Computed values

Compound & Symmetry & Method & Result & measured \\
\hline
BaBi₂O₆ (barium bismuth oxide) & P3̄1m & PBE & calculated least direct gap 1.48 eV & band gap = 1.93 eV (PbSb2O6 type) \\
BaPaNbO6 & P6322 & HSE06 & calculated band gap 4.93 eV & - \\
Mn₃Fe₃Al₂C (manganese iron aluminum carbide) & R3m & r²SCAN & magnetic moment 1.68 μB/atom & - \\
Na₂Fe₂MoO₅ (sodium iron molybdenum oxide) & C2 & r2SCAN+U & magnetic moment 0.90 μB/atom & - \\
Li3NbO4 & P63mc & PBEsol & magnetic moment 0.00 μB/atom & - \\
BaHgO2 & R-3m & HSE06 with spin-orbit coupling & calculated band gap 3.96 eV & - \\
Li5Mn4O10 & C2 & r2SCAN+U & density 4.06 g/cm³; energy above competing phases 46 meV/atom & - \\
MgGa₂Te₄ (magnesium gallium telluride) & Pmn2₁ & r2SCAN+rVV10 & magnetic moment 0.00 μB/atom & - \\
CsLiHgSe₂ (cesium lithium mercury selenide) & I4̄m2 & r²SCAN & volume 28.9 Å³/atom & - \\
4H-SrMnO₃ & - & a Pourbaix diagram (r2SCAN+rVV10, with tabulated energies of ions and oxides) & largest share of its atoms other than O and H that dissolve or leave as gas at pH 14 from 0.6 to 1.5 V 100 %; volume of the solids with oxygen that it turns into where it is least stable at pH 14 from 0.6 to 1.5 V, over its own 0.0; largest driving force to decompose in water at pH 14 from 0.6 to 1.5 V 0.12 eV per atom & - \\
β-AgI & P63mc & r2SCAN+rVV10 & density 5.63 g/cm³; energy above competing phases 22 meV/atom; cohesive energy 2.56 eV/atom & density = 5.7 g/cm³ (iodyrite, calculated from X-ray cell); AgI (phase not stated): cohesive energy = 2.3 eV per atom \\
Li2BiInF6 & C2221 & r²SCAN & formation energy -2.61 eV/atom & - \\
PaCCl3 & P-1 & r2SCAN+rVV10 & density 4.52 g/cm³; energy above competing phases 200 meV/atom; cohesive energy 5.30 eV/atom & - \\
BaSb₂O₆ & P3̄1m & r²SCAN & volume 15.9 Å³/atom & volume = 15.59 Å³/atom (294 K, diffraction) \\
HgBeF₄ (mercury beryllium fluoride) & I4₁/amd & r2SCAN+rVV10 & density 6.38 g/cm³; energy above competing phases 21 meV/atom; cohesive energy 3.93 eV/atom & - \\
Sc₂FeSi₂ (scandium iron silicide) & C2/m & r²SCAN & volume 16.4 Å³/atom & - \\